Calculated properties

## WC-type hafnium mononitride
LDA results
mean atomic volume: 11 Å^3/atom
measured: HfN (Fm-3m): volume = 11.53 Å³/atom (diffraction)

## V3Al2N (P4_132)
MACE-MPA-0 (machine-learned potential) results
mean atomic volume: 12 Å^3/atom